DFT results

compound; space group; system; theory; remark; result; experiment
NaCaY2Mn2Zr2O12; Cc; (22-3) surface; r2SCAN; may be polar; surface energy per unit area 1.29 J/m2; -
Sc2MoN3; C222, no. 21; start: HSE06; G0W0@HSE06; -; "QP energy gap E_g from HSE06-based G0W0 0.87 eV; smallest same-spin direct gap from G0W0 on top of HSE06 1.28 eV; spin splitting of the conduction band edge (HSE06+G0W0) 0.00 eV; exchange splitting of the valence band maximum from G0W0 on top of HSE06 0.00 eV"; -
PtInGaSe5; C2/c, no. 15; no spin; r2SCAN+rVV10; -; "ρ_calc 6.93 g/cm^3; cohesion energy 3.71 eV atom⁻¹"; -
Cd2Sc2O5; Pmn2_1, no. 31; -; r2SCAN; -; "ρ_calc 5.60 g/cm^3; signed distance to the hull of all other phases (positive above) 97 meV atom⁻¹; cohesion energy 5.32 eV atom⁻¹"; -
ScAlO3; P63cm; -; r2SCAN+U; -; magnetic moment 0.00 μ_B/atom; -
CsRbAg2(NO3)2F2; P-6m2; (11-21) surface; r2SCAN; -; surface energy per unit area 0.21 J/m2; -
hexagonal Cr5Si3; P63/mcm; (11-22) surface; r2SCAN; -; surface energy per unit area 2.09 J/m2; -
KMgSb(001) surface; P4/nmm, no. 129; -; r2SCAN+rVV10; -; E_vac − E_VBM 2.40 eV; -
LiFeSi2O6; C2, no. 5; -; r2SCAN+U; -; average volume per atom 13.5 A^3/atom; LiFeSi2O6 (C2/c): volume = 10.40 Å³/atom (diffraction)
Li4ZrO3(O2); C2/m, no. 12; -; r2SCAN+rVV10; -; "ρ_calc 3.57 g/cm^3; signed distance to the hull of all other phases (positive above) 22 meV atom⁻¹; cohesion energy 5.06 eV atom⁻¹"; -
BaYNiO4; P2_1/c, no. 14; -; r2SCAN+U; -; calculated bandgap energy 1.56 eV; -
Ca38Mn7Bi15N15; P4/mmm, no. 123; -; r2SCAN+rVV10; -; "G-modulus 51.9 GPa; elastic modulus 122 GPa"; -